First-principles data

Q: What does r2SCANh give for Sc3InGa2N6 in P3m1 (-1.2% biaxial strain in the (0001) plane)?
A: The theoretical band-gap energy is 2.10 eV.

Q: What does HSE06@PBE give for In$_{2}$Ga$_{2}$SSe$_{3}$ in P3m1, No. 156 (+1% uniaxial strain along [1-100])?
A: The theoretical band-gap energy is 0.94 eV.

Task: estimate the GW (G0W0@PBE) result for NaLiSiH$_{6}$ in F$\bar{4}$3m, No. 216 (+1% uniaxial strain along [111], other dimensions held).
Answer: theoretical band-gap energy 3.81 eV

Q: What does PBE0 give for baddeleyite-type hafnium oxide?
A: The theoretical band-gap energy is 6.28 eV.
Experimentally, it has a band gap of 5.54 eV (monoclinic, single crystal, optical measurement quoted from earlier work).

Q: What does optB88-vdW give for Mg2Pb3Se5 in I4/mmm (+1.6% uniaxial strain along [100], other dimensions held)?
A: The theoretical band-gap energy is 0.64 eV.

Task: estimate the HSE06@PBE result for boron nitride (BN) in P$\bar{6}$m2, No. 187.
Answer: theoretical band-gap energy 5.64 eV
Experimentally, BN (P-6m2) has an optical gap of 6.04 eV (deep-UV cryogenic micro-photoluminescence of the exciton).

Task: estimate the HSE06@PBE result for MgZn$_{2}$O$_{3}$ in I$\bar{4}$m2, No. 119 (-0.5% biaxial strain in the (100) plane).
Answer: theoretical band-gap energy 3.25 eV
In the lab, MgZn2O3 (alloy, P63mc) shows a band gap of 3.99 eV (film, optical transmission).

Q: What does PBEsol give for In$_{2}$AlAs$_{2}$Sb in Imm2, No. 44 (-3% uniaxial strain along [001], other dimensions held)?
A: The theoretical band-gap energy is 0.19 eV.

Task: estimate the HSE03 result for cadmium iodide (CdI$_{2}$) in R$\bar{3}$m, No. 166.
Answer: theoretical band-gap energy 2.76 eV
In experiments on CdI2 (P63mc), the band gap is 3.47 eV (an indirect gap, at an unstated temperature, from the absorption edge).

Q: What does PBE give for Pb3Sn2S2Se3 in R3m (+3% biaxial strain in the (001) plane, other dimensions held)?
A: The theoretical band-gap energy is 0.35 eV.

Q: What does HSE06@PBE give for Zn$_{3}$S$_{2}$Se in P3m1, No. 156 (+2.4% biaxial strain in the (11-20) plane)?
A: The theoretical band-gap energy is 2.10 eV.

Task: estimate the GFN1-xTB (tight binding) result for GeSi2N4 in P21/m.
Answer: theoretical band-gap energy 3.69 eV